First-principles data

SrCO3 [R3m], +1% uniaxial strain along [1-100]
functional: HSE12s
remark: without LO-TO splitting
highest optical phonon frequency at Γ: 1525 cm⁻¹
lab value: unstrained SrCO3 (Pnma): highest zone-centre phonon = 1546 cm⁻¹ (298 K, Raman spectroscopy)

rhombohedral Mn [R-3m, rhombohedral], 15 GPa
functional: r2SCAN-L
mean density of states in a window of roughly ±0.2 eV centred on EF: 1.344 states/eV per atom
avg. Fermi velocity vF: 2.954 10⁵ m/s

GaAl5N6 [P3m1], -3% uniaxial strain along [0001]
functional: PET-OMat-S (machine-learned potential)
average volume per atom: 10.6 Å^3/atom

rhombohedral Zn2Cd2SeTe3 [R3m, rhombohedral]
functional: r²SCAN
average volume per atom: 30.3 Å^3/atom

MgVN2 [R-3m]
functional: PET-OMAD-S (machine-learned potential)
ΔHf: -1.14 eV per atom

rhombohedral ZnMnNiSr [R3m, rhombohedral]
functional: r2SCAN+rVV10
ΔHf: -0.07 eV per atom

orthorhombic W2Ni2TiHf [Imm2, orthorhombic]
functional: HSE03
remark: without LO-TO splitting
highest optical phonon frequency at Γ: 302 cm⁻¹

tetragonal Sn3Mn4Sr4Ge [I4mm, tetragonal]
functional: HSEsol
remark: not the ground state
calculated E_gap: 0.00 eV

trigonal Cu2LaMgP2 [P-3m1, trigonal]
functional: PET-OMat-S (machine-learned potential)
remark: without LO-TO splitting
highest optical phonon frequency at Γ: 309 cm⁻¹

tetragonal GaHg2CuTe4 [I-42m, tetragonal]
functional: PBEsol
bulk modulus B: 48 GPa

trigonal CV2 [P-3m1, trigonal], +1% strain applied along the [0001] axis
functional: r²SCAN
lowest optical-branch frequency at the BZ center (negative for an imaginary mode): 215.8 cm⁻¹

monoclinic TiBaS3 [C2/m, monoclinic]
functional: PET-OMAD-S (machine-learned potential)
lowest optical-branch frequency at the BZ center (negative for an imaginary mode): -69.92 cm⁻¹

hexagonal Ga2PtRhTi2 [P-6m2, hexagonal], +1.6% isotropic strain within the (0001) plane
functional: HSE06
lowest optical-branch frequency at the BZ center (negative for an imaginary mode): 63.88 cm⁻¹

tetragonal SnPbS2 [P4/nmm, tetragonal]
functional: PET-OMAD-S (machine-learned potential)
average volume per atom: 24.7 Å^3/atom

rhombohedral Zn3CdSeTe3 [R3m, rhombohedral]
functional: BEEF-vdW
remark: without LO-TO splitting
highest optical phonon frequency at Γ: 204 cm⁻¹

tetragonal Cd3Mg2Te5 [I-4m2, tetragonal], +1.6% strain applied along the [100] axis
functional: PBEsol
remark: doubtful
average electronic part of the relative permittivity: 7.326
static refractive index n(0) averaged over directions: 2.707

monoclinic Ga2NiRh3 [P2/m, monoclinic], at the lattice parameters of Rh3PtGa2
functional: HISS
magnetic moment per atom: 0.29 μ_B/atom

orthorhombic VHf3C4 [Pmmm, orthorhombic]
functional: PET-OMat-S (machine-learned potential)
remark: without LO-TO splitting
highest optical phonon frequency at Γ: 712 cm⁻¹

orthorhombic Cu2Ca [Imma, orthorhombic]
functional: r2SCAN+D3(BJ)
remark: doubtful: it includes the strain energy of another functional's geometry
ΔHf: -0.07 eV per atom

tetragonal Cd2GeSiN4 [I-4, tetragonal]
functional: PET-OMat-S (machine-learned potential)
ΔHf: -0.30 eV per atom

double perovskite AgKCs2F6
functional: HSEsol
remark: doubtful: a missing or small moment may come from starting with too little spin, or none
calculated E_gap: 0.00 eV

orthorhombic SiH3I [Pmn2_1, orthorhombic]
functional: DD-r2SCANH
calculated E_gap: 6.56 eV

tetragonal AlTa2 [I4/mmm, tetragonal]
functional: r2SCAN+SOC
mean density of states in a window of roughly ±0.2 eV centred on EF: 0.890 states/eV per atom
avg. Fermi velocity vF: 3.108 10⁵ m/s

hexagonal Sc2SeTe [P6_3/mmc, hexagonal]
functional: PBEsol
lowest optical-branch frequency at the BZ center (negative for an imaginary mode): 77.97 cm⁻¹
phonon resistivity ρph perpendicular to c at room temperature: 50.22 μΩ-cm
phonon-limited resistivity along the c axis at room temperature: 27.67 μΩ-cm
electron-phonon coupling constant λ: 0.347
conduction-electron mean free path at room temperature: 5.449 nm